Computed values

When SmOCl (P4/nmm) is calculated with GGA-PBE, the E_form is -3.06 eV per atom. Measurements on SmOCl (P4/nmm) find a formation enthalpy of -992 kJ/mol (298 K).

We ran r²SCAN on CuZnO₂ (P4̄m2) and found that its E_form is -1.14 eV per atom.

When YMn₂GeC (Cmcm) is calculated with r²SCAN, the E_form is -0.45 eV per atom.

When CaH4B2O6 (C2/c) is calculated with r²SCAN+rVV10, the V/N is 8.0 Å³ per atom. Experiment gives CaH4B2O6 (C2/c) a volume of 8.18 Å³/atom (diffraction).

When La₂Zr₂As₂O₃ (I4/mmm) is calculated with HSE, the calculated band gap is 0.00 eV.

When Rb4Pb2Hf3O7 (P-1) is calculated with r²SCAN+rVV10, the K0 is 24 GPa.

When RbNaGd2O4 (Cmcm) is calculated with GGA-PBE, the magnetization M is 0.00 μ_B/atom.

When NaNiCo₂O₆ (C2/m) (double counting: following, kelvin: 600) is calculated with PBEsol+DMFT at 600 K, the DMFT magnetic-ion character of the band-edge states (lesser of the two edge values, 0 if there is no gap or a broad band defines it) is 0.0 %.